When AuZnAs in No. 186 is calculated with DFT-r2SCAN, the V/N is 20 Å^3/atom.

We ran DFT-r2SCAN on MoIr3 in P63/mmc and found that its V/N is 14 Å^3/atom. Measurements on it find a volume of 14.29 Å³/atom (diffraction).